First-principles data

c-BAs, (001) in-plane biaxial strain of +1.2%; PET-OMat-S (machine-learned potential); volume 14.2 Å³ per atom; vs expt.: unstrained BAs (F-43m): volume 13.63 Å³/atom (diffraction)
tetragonal NiAgRu$_{2}$ intermetallic (space group P4/mmm, #123); PET-OMat-S (machine-learned potential) (remark: without LO-TO splitting); highest zone-center phonon 234 cm⁻¹
tetragonal indium aluminum nitride (InAl$_{2}$N$_{3}$) (space group I$\bar{4}$m2, #119); DFT (PBEsol); density 4.879 g/cm³; mean distance to the nearest neighbour 1.947 Å; lattice constant a 3.232 Å; lattice constant c 13.74 Å; mean distance from the In site to its 4 nearest neighbours 2.127 Å
IrRhAg2 (space group P3m1); DFT (PBEsol); resistivity times mean free path, ρλ (mean over directions) 7.958 10⁻¹⁶ Ω m²; resistivity times mean free path, ρλ (in the basal plane) 6.543 10⁻¹⁶ Ω m²; resistivity times mean free path, ρλ (along c) 14.03 10⁻¹⁶ Ω m²; Poisson's ratio (Hill average) 0.335; longitudinal speed of sound in a polycrystal 4.570 km/s; transverse speed of sound in a polycrystal 2.275 km/s
epsilon-ZrH$_{2}$, at 5 gigapascals; PET-OMAD-S (machine-learned potential); elastic constant C44 33.09 GPa; Poisson's ratio (Hill average) 0.409; longitudinal speed of sound in a polycrystal 5.766 km/s; transverse speed of sound in a polycrystal 2.264 km/s; elastic Debye temperature 372.5 K
tetragonal Hg$_{3}$STe$_{2}$ (space group I$\bar{4}$m2, #119); DFT (PBEsol); elastic constant C44 17.96 GPa; Poisson's ratio (Hill average) 0.368; longitudinal speed of sound in a polycrystal 2.868 km/s; transverse speed of sound in a polycrystal 1.309 km/s; elastic Debye temperature 139.2 K
rhombohedral ZrSiC$_{2}$ (space group R3m, #160), +2.25% uniaxial deformation along [0001], cell otherwise fixed; mBJ; hole mass (harmonic mean over directions) 0.738 m_e
B2 CoAl (space group Pm-3m); DFT-LDA; density of states within about 0.2 eV of the Fermi level 0.432 states/eV per atom; mean Fermi velocity 3.239 10⁵ m/s
cubic zinc telluride (ZnTe) (space group F$\bar{4}$3m, #216), (001) in-plane biaxial strain of -2.4%; HSE06 hybrid DFT; calculated smallest direct gap 2.280 eV; vs expt.: unstrained ZnTe (cubic, F-43m): band gap 2.25 eV (300 K)
cubic thallium tantalum oxide (Tl$_{3}$TaO$_{4}$) (space group I$\bar{4}$3m, #217); r2SCAN+rVV10; volume 19.7 Å³ per atom
antiperovskite InSc$_{3}$N; PET-OMAD-S (machine-learned potential); volume 17.2 Å³ per atom; vs expt.: volume 17.60 Å³/atom (diffraction)
cubic TiRh$_{3}$ intermetallic (space group Pm$\bar{3}$m, #221); DFT-LDA; volume 13.5 Å³ per atom; vs expt.: volume 13.96 Å³/atom (diffraction)
hcp Re, (0001) in-plane biaxial strain of +2.4%; revPBE (remark: doubtful); mean Fermi velocity 4.472 10⁵ m/s
ScCu2 (space group I4/mmm); DFT (PBEsol); formation energy -0.26 eV per atom
cubic GaP, (001) in-plane biaxial strain of +1.6%; AM05; electron effective mass 0.31 electron masses; vs expt.: GaP (F-43m): electron mass 0.25 m_e (n-type, cyclotron mass, B along [100], pulsed-field cyclotron resonance)
HfTaNb2C4 (space group I-4m2); r2SCAN meta-GGA; density of states within about 0.2 eV of the Fermi level 0.289 states/eV per atom; shear modulus (Hill average) 222.4 GPa; Young's modulus (Hill average) 535.8 GPa; elastic constant C11 668.9 GPa; elastic constant C12 117.3 GPa; elastic constant C13 118.0 GPa